DFT results

Within r2SCAN+rVV10, tetragonal copper tungsten telluride Cu2WTe4 (No. 121) is found to have a volume of 27.8 A^3/atom. hexagonal RbSrLa(PO4)2 (No. 172) was studied in GGA-PBEsol, where its volume equals 15.1 A^3/atom. Within HSE, triclinic Al7TiV7BO28 (No. 1) is found to have a volume of 10.9 A^3/atom. Within r²SCAN, orthorhombic BaZn(PO4)F (No. 33) is found to have a volume of 15.9 A^3/atom. hexagonal Hf3SiB4 (No. 187) was studied in r²SCAN, where its volume equals 11.9 A^3/atom. Within r²SCAN, LaSm2SbO7 (Cmcm) is found to have a volume of 14.5 A^3/atom. cubic Na8Al6Si6O24S (No. 195) was studied in r²SCAN, where its volume equals 16.1 A^3/atom. Within r²SCAN, monoclinic bismuth niobium oxide BiNbO4 (No. 15) is found to have a volume of 13.2 A^3/atom. When BiNbO4 (P-1) is measured, the volume is 13.55 Å³/atom (diffraction). rhombohedral HfMoSi2N5 (No. 160) was studied in r²SCAN, where its volume equals 10.7 A^3/atom. monoclinic KCuU2V2O12 (No. 7) was studied in r²SCAN, where its volume equals 16.9 A^3/atom. Within r²SCAN, rhombohedral Be2CO4 (No. 148) is found to have a volume of 7.4 A^3/atom. Within r²SCAN, ZrAs2O7 (P21) is found to have a volume of 16.5 A^3/atom. monoclinic Ba5Zn2(BO3)4F2 (No. 15) was studied in r²SCAN, where its volume equals 14.5 A^3/atom. Mg2CdSb2 (Ibca) was studied in r²SCAN, where its volume equals 29.8 A^3/atom. Within r²SCAN, cubic ZrCu2Zn intermetallic (No. 225) is found to have a volume of 14.6 A^3/atom. As measured, it has a volume of 14.75 Å³/atom (diffraction). rhombohedral Ge3P2Se3 (No. 160) was studied in r2SCAN+D4, where its volume equals 22.8 A^3/atom. Within r²SCAN, monoclinic Th2Sc2SnSiC (No. 12) is found to have a volume of 22.9 A^3/atom. Within r2SCANh, RuNbO4 (P21/c) is found to have a volume of 10.8 A^3/atom. tetragonal CsNaBa4Ta6O20 (No. 99) was studied in r2SCAN+rVV10, where its volume equals 15.3 A^3/atom. Ti12Mo4N15 (Fmm2) was studied in r²SCAN, where its volume equals 9.8 A^3/atom. Within r²SCAN, tetragonal cadmium beryllium telluride CdBe3Te4 (No. 121) is found to have a volume of 25.4 A^3/atom. tetragonal BeSiSb2 (No. 122) was studied in r2SCAN+rVV10, where its volume equals 24.3 A^3/atom. monoclinic TlCu9MgMnSb4S13 (No. 5) was studied in HSE, where its volume equals 21.0 A^3/atom. cubic Fe3Pd intermetallic (No. 223) was studied in r²SCAN, where its volume equals 13.1 A^3/atom. In the lab, Fe3Pd (Pm-3m) shows a volume of 13.91 Å³/atom (diffraction). Within r²SCAN, trigonal InGeO3 (No. 162) is found to have a volume of 14.6 A^3/atom. monoclinic sodium niobium oxide Na11Nb4O16 (No. 12) was studied in r²SCAN, where its volume equals 12.6 A^3/atom. tetragonal Ba31ScO31N (No. 99) was studied in r2SCAN0, where its volume equals 20.8 A^3/atom. tetragonal bismuth platinum oxide Bi2PtO4 (No. 130) was studied in r²SCAN, where its volume equals 16.1 A^3/atom. Within r²SCAN, monoclinic yttrium scandium titanium germanide Y2ScTiGe2 (No. 8) is found to have a volume of 22.2 A^3/atom. BiZr3N2 (P63/mmc) was studied in r²SCAN, where its volume equals 16.0 A^3/atom. trigonal zirconium oxide Zr2O (No. 164) was studied in r²SCAN, where its volume equals 16.1 A^3/atom. monoclinic yttrium chromium carbide Y2Cr2C3 (No. 12) was studied in r²SCAN, where its volume equals 13.8 A^3/atom.